Calculated properties

Compound  Space group  System  measured  Method  V/N [A^3/atom]
Rb2AsOF5  I4mm  +1% biaxial strain in the (110) plane  -  r2SCAN  18
orthorhombic AlSi2Y2  #71  +1% biaxial strain in the (001) plane  unstrained AlSi2Y2 (Immm): volume = 20.17 Å³/atom (diffraction)  r2SCAN  21
SrNi2In2  I4/mmm  -  -  r2SCAN+rVV10  20
ferroelectric lithium tantalate  -  +4.5% biaxial strain in the (0001) plane  unstrained LiTaO3 (R3c): volume = 10.57 Å³/atom (293 K, diffraction)  PET-OMat-S+D3(BJ) (machine-learned potential)  11
monoclinic AuCl2IK2Rb2  #10  -  -  PBEsol  38
monoclinic BaMgO6WY  #8  -  -  HSE06  13
L12 Cu3Pt  -  -  -  MS0  12
monoclinic AsB4N2P  #6  -  -  HSE12s  9
tetragonal Pd2PtV  #123  -  -  r2SCAN  15
rhombohedral ordered CdS0.2Se0.2Te0.6  #160  +1.6% uniaxial strain along [0001]  -  PET-OMAD-S (machine-learned potential)  31
cubic GaGe3Ni4  #229  -  -  PET-OMat-S (machine-learned potential)  13
triclinic GaZn3  #2  -  -  PBEsol  15
orthorhombic As2BaCu4  #65  at 15 GPa  As2BaCu4 (R-3m) at ambient pressure: volume = 18.09 Å³/atom (diffraction)  r2SCAN  16
LaPtSbO6  P312  +1.6% biaxial strain in the (0001) plane  -  LDA  14
PtAuIn2  P-3m1  -  -  OFR2  21
hcp Ag  P63/mmc  +2% biaxial strain in the (11-20) plane  unstrained Ag (P63/mmc): volume = 17.81 Å³/atom (diffraction)  PBEsol  17
rhombohedral BaN2Ta  #166  -  -  PET-OMat-S (machine-learned potential)  15
tetragonal CdSiP2 (cadmium silicon phosphide)  #122  -  -  HSE06  21
tetragonal Al2Pt4ScTi  #123  -  -  HSE06  16
rhombohedral Ge2MgO5Zn2  #160  -  -  r2SCAN  14
tetragonal FeP2PtSr  #119  -  -  PBEsol  17
BaSr3O8  Immm  -  -  r2SCAN  15
monoclinic Ag2NaO6Pd3  #10  -  -  r2SCAN  13
CaSnWO6  P312  -  -  HSE06  13